Simulation summary

Crystal & Space group & System & Theory & Remark & Result & measured \\
\hline
Nb3Au & P4/nmm & - & GGA-PBEsol & - & cell volume per atom 17.4 Å3/atom & Nb3Au (Pm-3n): volume 17.56 Å³/atom (diffraction) \\
Bi2RuTiO6 & C2/m & at 16 GPa & GGA-PBEsol & - & calculated VBM–CBM gap 0.00 eV & - \\
Ta$_2$CrCo & P4/mmm & - & r²SCAN & - & cell volume per atom 14.3 Å3/atom & - \\
Hf$_3$ZrCN$_2$ & R3m & +1.5% axial strain in the [11$\bar{2}$0] direction & GGA-PBEsol & - & unit cell dimension a 3.207 Å; lattice constant c 31.52 Å; ρ$_{calc}$ 11.72 g/cc; mean nearest-neighbour distance 2.226 Å; shortest C–neighbor distance in the first coordination shell 2.214 Å; longest C bond length in the first coordination shell 2.300 Å & - \\
zircon-type BiVO$_4$ & - & +0.8% (100) biaxial strain & HSE & - & calculated E$_g$ (direct) 3.902 eV; strain-induced change in total energy 1.750 meV per atom; ⟨σ$_∥$⟩ (tension positive) 2.187 GPa & - \\
V$_9$Nb$_4$ & R$\bar{3}$m & - & PET-OMat-S (machine-learned potential) & without LO-TO splitting & top zone-centre optical mode 339 cm-1 & - \\
Ga$_6$AsP$_5$ & R3 & - & HSE & - & calculated VBM–CBM gap 2.05 eV & - \\
SiSSe & P2$_1$/c & +2% [001] uniaxial strain, lateral dimensions fixed & GLLB-SC & - & electron effective mass m* 0.82 m₀ & - \\
Mg3MnO4 & Pmmm & - & GGA-PBEsol & - & Debye temperature from elastic wave velocities 763.2 K & - \\
MoRu$_3$ & Pmm2 & +2% axial strain in the [010] direction & TASK & - & density of electronic states g(E) within roughly 0.2 eV on either side of the Fermi level 0.866 states/eV per atom; mean magnitude of the group velocity on the Fermi surface 4.978 10⁵ m/s & - \\
Cd$_4$SnTe$_5$ & R$\bar{3}$m & - & GGA-PBEsol & - & cell volume per atom 27.7 Å3/atom & - \\
ZrTi2NiSi4 & Pm & -3.6% biaxial strain in the (001) plane & GGA-PBEsol & - & unit cell dimension a 4.757 Å; unit-cell parameter b 3.579 Å; lattice constant c 7.226 Å; ρ$_{calc}$ 4.936 g/cc; mean nearest-neighbour distance 2.374 Å; shortest Si–neighbor distance in the first coordination shell 2.191 Å & - \\
ZrTa2SiC4 & P3m1 & - & PET-MAD-S 1.6 (machine-learned potential) & - & Voigt–Reuss–Hill shear modulus 85.03 GPa; polycrystalline Young's modulus (Hill) 222.0 GPa; C$_{11}$ 307.9 GPa; C$_{12}$ 117.0 GPa; C$_{13}$ 143.0 GPa; C$_{33}$ 289.0 GPa & - \\
RbZnCoH6 & P312 & - & HSEsol & - & calculated E$_g$ (direct) 3.942 eV; hole effective mass (harmonic mean over directions) 0.700 m₀ & - \\
CsCrO2 & Fd-3m & - & GGA-PBEsol & - & ΔE$_f$ -1.63 eV/atom & - \\
orpiment (As$_2$S$_3$) & - & -1.2% axial strain in the [001] direction & HSE06+D3(BJ) & - & calculated E$_g$ (direct) 3.005 eV & unstrained As2S3 (phase not stated): smallest direct gap 2.9 eV (single crystal, optical absorption and reflectivity) \\
C$_9$H$_5$N & P$\bar{1}$ & - & r²SCAN & - & calculated VBM–CBM gap 3.19 eV & - \\
Al2NbVO8 & Pmma & +2.4% biaxial strain in the (001) plane, other dimensions held & HSE & - & mean nearest-neighbour distance 1.770 Å; shortest O–neighbor distance in the first coordination shell 1.722 Å; longest O bond length in the first coordination shell 1.857 Å & - \\
FePtPdMn & I$\bar{4}$m2 & - & RPA@PBEsol & doubtful: it includes the strain energy of another functional's geometry & ΔE$_f$ -0.38 eV/atom & - \\
HfMoN2 & P-6m2 & -2.25% biaxial strain in the (10-10) plane & SCAN & - & density of electronic states g(E) within roughly 0.2 eV on either side of the Fermi level 0.361 states/eV per atom & - \\
C6H4FNO2 & P1 & at 2 GPa & r²SCAN+D3(BJ) & - & electron effective mass m* 2.09 m₀ & - \\
TiPt$_3$Al$_5$ & Imm2 & +3% axial strain in the [100] direction & r²SCAN & - & longest Ti bond length in the first coordination shell 2.599 Å; avg. transverse strain ε$_T$ -0.900 % & - \\
Ta2NbSiC4 & P3m1 & - & rSCAN & doubtful: it includes the strain energy of another functional's geometry & ΔE$_f$ -0.07 eV/atom & - \\
SnS$_2$ & R$\bar{3}$m & P = 2 GPa & r²SCAN+D3(BJ) & - & cell volume per atom 21.7 Å3/atom & - \\